Computed values

LiSnY (F4̄3m), temperature: 300 by Boltzmann equation in PET-MAD, on a structure that the potential relaxed and DFT didn't → proportion of lattice thermal conductivity due to interband phonon tunnelling at room temperature (Boltzmann transport, machine-learned interatomic potential) 0.00 %, relative contribution of four-phonon processes to the scattering of heat-carrying modes at room temperature, from the Boltzmann transport equation with a machine-learned potential 26.0 %, phonon mean free path at 50% cumulative lattice thermal conductivity at room temperature (BTE, machine-learning potential) 551.7 nm, κ_L along a at room temperature (MLIP, BTE) 14.60 W/(m·K), κ_ph,b (300 K, MLIP + BTE) 14.60 W/(m·K), κ_L along c at room temperature (MLIP-BTE) 14.60 W/(m·K)
Sr2HfO4 (P42/ncm) by r2SCAN, of the electrons alone, at long wavelengths → birefringence 0.001, refr. index 1.939
As₂BrGa₂H (R3m) by r2SCAN+rVV10 → magnetic moment per atom 0.00 μB/atom
CdI2-type I₂Mg (P3̄m1) by r2SCAN+rVV10 → cell volume per atom 34.3 Å³/atom [observed: volume = 34.18 Å³/atom (150 K, diffraction)]
CrFGaO₄V (C2/m) by r2SCAN+U → ρ 4.36 g/cm3, decomposition energy (negative if stable) 14 meV per atom
tetragonal As₂O₅ by r2SCAN → formation energy from the elements -1.19 eV per atom [observed: As2O5 (amorphous): formation enthalpy = -925 kJ/mol, or -1.37 eV/atom (298.15 K)]
Al₁₀Ga₃HfLuZn (P4mm) by PBEsol → cell volume per atom 16.6 Å³/atom
Hf₂MnS₄ (Fd3̄m) by r2SCAN → cell volume per atom 20.6 Å³/atom
Te₂W (P6₃/mmc) by G₀W₀@r2SCAN → G₀W₀ onset energy for fast impact ionization by hot electrons 3.4 eV, calculated G0W0 quasiparticle gap used in the ionisation rate calculation 0.86 eV, fast impact ionisation onset E_onset for holes (G₀W₀) 3.3 eV, one-shot GW lifetime of electrons 15 eV above the bottom of the conduction band 0.56 fs [observed: Te2W (1T' monolayer, Pmn21): band gap = 0.06 eV (monolayer, film, doped, ARPES)]
CoFeNi₂ (F4̄3m) by r2SCAN → magnetic moment per atom 1.52 μB/atom
AlBrSe (P3m1) by r2SCAN+rVV10 → shear modulus G 14 GPa, modulus of elasticity 35 GPa
B₂BaIrRe (I4̄m2) by r2SCAN → K_0 103 GPa
InLiSi (F4̄3m) by r2SCAN → K_0 55 GPa
Co₂Li (Fd3̄m) by r2SCAN → ρ 5.51 g/cm3, decomposition energy (negative if stable) 199 meV per atom, cohesive energy 3.46 eV per atom, DOS at the Fermi level 0.67 per eV per atom
Ba4SrO4 (I4/m) by r2SCAN → energy width ΔE of the transparent range above the lowest plasmon resonance 0.00 eV, width of the hyperbolic energy window 0.14 eV, C*_ab 9, color coordinate L* 43, a* (redness/greenness) -8, b* (yellowness/blueness) 5
CaIn5Pb2 (P4/mmm) by PBEsol → cell volume per atom 26.7 Å³/atom
Ni₂O₈Pd₃ (R3̄m), temperature: 300 by r2SCAN+U (remark: without scattering by spins) → maximum directional κ_L at room temperature from the r2SCAN+U phonon Boltzmann transport equation 18.54 W/(m·K), κ_l,avg (300 K, isotopically pure, BTE, r²SCAN+U) 14.87 W/(m·K), lattice thermal conductivity along the a axis at room temperature from the Boltzmann transport equation with r2SCAN+U 18.54 W/(m·K), b-axis κ_L at room temperature from the phonon BTE with r2SCAN+U 18.54 W/(m·K), c-axis lattice thermal conductivity at room temperature from the Boltzmann transport equation with r2SCAN+U 6.52 W/(m·K)
InLiPdZr (F4̄3m) by HSE06 → formation energy from the elements -0.69 eV per atom
BaO₄W (P2₁/c), temperature: 300 by HSE06 → phonon thermal conductivity in the direction of highest conductivity at room temperature from HSE06 Boltzmann transport calculations 1.25 W/(m·K), isotopically pure mean κ_L at room temperature (HSE06, BTE) 1.04 W/(m·K), fraction of the scattering of heat-carrying phonons arising from four-phonon (4ph) processes in an HSE06 Boltzmann transport calculation at room temperature 10.3 %, mean free path above which phonons carry half of the heat at room temperature (Boltzmann transport, HSE06) 7.5 nm, κ_ph(300 K) along a from HSE06 Boltzmann transport calculations 0.70 W/(m·K), κ_ph,b (300 K, HSE06 BTE) 1.25 W/(m·K) [observed: BaO4W (I41/a): thermal conductivity = 2.32 W/(m K) (in the basal plane, at 323 K, by the laser flash method, on a single crystal)]
F₃InZn(112̄6) surface (P6₃/mmc) by r2SCAN → specific surface energy 0.33 J m⁻²
C₂Si₃ (I4₁/amd) by r2SCAN+rVV10 → width of the hyperbolic energy window 0.38 eV, C*_ab 24, color coordinate L* 59, a* (redness/greenness) 9, b* (yellowness/blueness) 22, minimum principal-axis plasma energy ħω_p,min 2.72 eV
NdZn3Pb (I4mm) by r2SCAN with the coupling to phonons → electronic specific heat coefficient γ calculated with r2SCAN 3.90 mJ/(mol K²)
ScZrNb3C3N2 (R3m) by r2SCAN → shear modulus G 193 GPa, modulus of elasticity 469 GPa
O₁₄Pb₅Ti₅(0 1 0) surface (P1) by r2SCAN+U (remark: may be polar) → specific surface energy 0.66 J m⁻²